{"compound": "Li3Lu3As4", "space_group": "R-3m", "method": "r²SCAN", "bulk modulus B [GPa]": 72}
{"compound": "CuKSc2Se4", "space_group": "R3m, #160", "method": "HSE06", "computed smallest valence-to-conduction band separation at the same k-point [eV]": 1.95}
{"compound": "AsO3Sc", "space_group": "R3m, #160", "method": "r²SCAN+D4", "crystallographic density Dx [g/cm^3]": 3.88}
{"compound": "CoMn3Si", "space_group": "P2_13, #198", "method": "r²SCAN+rVV10", "E_form [eV atom⁻¹]": -0.30}
{"compound": "Li3Mn4O7", "space_group": "R3, #146", "method": "r²SCAN", "largest site-resolved magnetic moment [μB]": 4.08, "magnetic polarization J [T]": 0.64, "energy of the lowest non-ferromagnetic order relative to the ferromagnetic state [meV per magnetic atom]": -7}
{"compound": "BiBrMnSe2", "space_group": "R-3m, #166", "method": "r²SCAN+rVV10", "computed smallest valence-to-conduction band separation at the same k-point [eV]": 1.35}
{"compound": "calcium carbonate (CaCO3)", "space_group": "R32, #155", "method": "optB86b-vdW", "E_form [eV atom⁻¹]": -2.39, "lab value": "CaCO3 (calcite, R-3c): formation enthalpy = -1206.9 kJ/mol (298 K)"}
{"compound": "As3Sc2Ti2", "space_group": "I2_13, #199", "method": "GGA-PBEsol", "crystallographic density Dx [g/cm^3]": 5.70, "total density of states (TDOS) at EF [per eV per atom]": 0.84}
{"compound": "PtF4", "space_group": "Cmce", "system": "no spin", "method": "GGA-PBE", "average volume per atom [Å3/atom]": 14.1, "lab value": "PtF4 (Fdd2): volume = 12.71 Å³/atom (293 K, diffraction)"}
{"compound": "chromium oxide bromide (CrOBr)", "space_group": "Pmmn, #59", "method": "r²SCAN+U", "crystallographic density Dx [g/cm^3]": 4.51, "formation energy ΔEcp relative to the most competing phases [meV atom⁻¹]": 53}
{"compound": "CsICl2", "space_group": "R-3m", "method": "HSE06", "computed smallest valence-to-conduction band separation at the same k-point [eV]": 3.58}
{"compound": "CrGeO4", "space_group": "Cmmm", "method": "r²SCAN+U", "largest site-resolved magnetic moment [μB]": 1.91, "magnetic polarization J [T]": 0.41, "absolute DOS spin polarization at EF [%]": 100, "energy of the lowest non-ferromagnetic order relative to the ferromagnetic state [meV per magnetic atom]": 23}
{"compound": "NbO4Sb", "space_group": "Cc, #9", "method": "r²SCAN+U", "average volume per atom [Å3/atom]": 13.7, "lab value": "NbO4Sb (Pna21): volume = 13.47 Å³/atom (diffraction)"}
{"compound": "Cs2IrO4Pt", "space_group": "Amm2, #38", "method": "r²SCAN", "largest site-resolved magnetic moment [μB]": 1.11, "magnetic polarization J [T]": 0.00, "energy of the lowest non-ferromagnetic order relative to the ferromagnetic state [meV per magnetic atom]": -44}
{"compound": "As2CrTi", "space_group": "P-3m1, #164", "method": "r²SCAN", "crystallographic density Dx [g/cm^3]": 6.08, "formation energy ΔEcp relative to the most competing phases [meV atom⁻¹]": -2, "cohesive energy (E_coh) [eV atom⁻¹]": 4.21, "total density of states (TDOS) at EF [per eV per atom]": 0.36}
{"compound": "CaCrN2", "space_group": "P4/nmm, #129", "method": "GGA-PBE", "computed E_gap [eV]": 0.00}